(100) gallium(III) phosphate surface in No. 82, 4.9 Å thick by r²SCAN → IP 8.58 eV
TaNbC in P3m1 by r²SCAN → C33 490.7 GPa, C44 114.8 GPa
RuCoAl₂ in No. 225, neutral Al-on-Ru antisite defect, cell size N_atoms = 32 by rev-vdW-DF2 → density of states N(E) averaged over approximately E_F ± 0.4 eV 0.356 states/eV per atom
Pb₂ZrNbO₆ in No. 83 by MACE-MPA-0 (machine-learned potential) → E_f -2.31 eV per atom
InGa₂P₃ in No. 4, neutral In vacancy, 24-atom supercell, referenced to the pure elements by LDA (remark: doubtful: it includes the strain energy of another functional's geometry) → E_f 4.14 eV
TaNbP₄ in No. 8, Hf dopant on a Nb site, 1/6 substitution by PBE (remark: doubtful: it includes the strain energy of another functional's geometry) → energy of substitution -0.11 eV
(112̄0) SnGe₂SeTe₂ surface in No. 156, 6.3 Å thick by HSE06@PBE → calculated band-gap energy 1.00 eV
Al₂BAs₃ in No. 156, Si dopant on a B site (site 2 of 2), 1/6 substitution by r2SCANh → calculated largest energy gap near the Fermi level 0.279 eV, calculated gap between the highest occupied and lowest unoccupied levels 0.000 eV
NiIn2 in Fm-3m, neutral In vacancy, 24-atom cell by r²SCAN → average displacement of first-nearest-neighbor atoms away from the defect site 0.072 Å, largest displacement magnitude among host-lattice atoms 0.106 Å
(112̄0) Al₃P₂As surface in No. 156, 7.8 Å thick by PBE+D3 → calculated direct band gap 1.415 eV
In₂GaAlP₂As₂ in No. 6 by rev-vdW-DF2 → mean atomic volume 24.9 Å³ per atom
ZrSiC2 in R3m by r²SCAN → unit-cell edge length a 3.308 Å, unit cell dimension c 16.90 Å
SnSi5 in I-4m2 by PET-MAD-S 1.6 (machine-learned potential) → mean atomic volume 22.3 Å³ per atom
LuAu₂In in No. 225, Al dopant on an In site, x_Al = 25% by LDA → density of states N(E) averaged over approximately E_F ± 0.4 eV 0.374 states/eV per atom
TiNiSi2 in Pmn21, (100) surface, 5.7 Å film by r2SCAN+rVV10 → vacuum work function 4.53 eV
(010) CdHgZnTe₃ surface in No. 44, 11.4 Å thick by PBE+D3(BJ) (remark: doubtful: it includes the strain energy of another functional's geometry) → surface energy 0.35 J/m2
Sr₂ZrTiO₆ in No. 87 by PBEsol → mean atomic volume 12.7 Å³ per atom
Sn₃PbSe₂Te₂ in No. 139 by LDA → E_f -0.34 eV per atom
Sn₂SiGeO₈ in No. 47 by PBEsol → shear sound speed (polycrystalline) 4.141 km s⁻¹, Θ_D (elastic) 628.0 K
LiSbSe₂ in No. 8 by SevenNet-0 (machine-learned potential) (remark: doubtful) → E_f -0.62 eV per atom
(110) ScHfCo₂ surface in No. 225, 6.7 Å thick by PBE → average distance from each atom to its closest neighbor 2.618 Å, slab thickness d between the centres of the outermost atoms 4.659 Å, shortest interatomic distance 2.533 Å
TaWMo₂Si₈ in No. 47, neutral Si vacancy (next to 4 Mo, 5 Si and 1 Ta), 24-atom supercell, referenced to the pure elements by PBEsol → E_f 3.22 eV
HfZrVRe₃ in No. 186 by PBE → density of states N(E) averaged over approximately E_F ± 0.4 eV 0.787 states/eV per atom, energy of mixing ΔE_mix (reference states: Hf₂VRe₃ and Zr₂VRe₃, both in space group P63/mmc) -0.158 meV per atom
Au5CuSn6 in C2/m, Ag substituting for Au (site 1 of 3), 1 in 15 by PBEsol → density of states N(E) averaged over approximately E_F ± 0.4 eV 0.398 states/eV per atom
SnGeTeSe, 2D sheet by PET-MAD-S 1.6 (machine-learned potential) (remark: doubtful: it relaxed to a cell whose proportions differ from the given one's by over 8%) → E_f -0.14 eV per atom
NbFeSb in F-43m, (110) surface, 6.2 Å film by PET-OMat-S (machine-learned potential) → surface energy 1.76 J/m2
Heusler TiAlRu₂, Nb dopant on an Al site, x_Nb = 25% by BLYP (remark: doubtful) → density of states N(E) averaged over approximately E_F ± 0.4 eV 0.404 states/eV per atom
tin(II) oxide in No. 31, 2D sheet, 4-layer slab by HSE06@PBE → calculated band-gap energy 2.31 eV [measured: SnO (P4/nmm): optical gap = 4.2 eV (nanostructure, 1 layer, electron energy-loss onset)]
Zr2SSe2Te in P3m1, Bi substituting for Se (site 4 of 4), 1 in 12 by r2SCAN+D3(BJ) (remark: doubtful) → density of states N(E) averaged over approximately E_F ± 0.4 eV 0.304 states/eV per atom
(112̄0) Cs₂PtC₂ surface in No. 164, 5.8 Å thick by r²SCAN → surface energy 0.21 J/m2
SrGe2 in P-3m1, (11-20) surface, 6.2 Å film by HSE06 → calculated band-gap energy 0.00 eV
Ni2GeSi in Pmc21, (010) surface, 11.2 Å film by PBEsol → vacuum work function 4.48 eV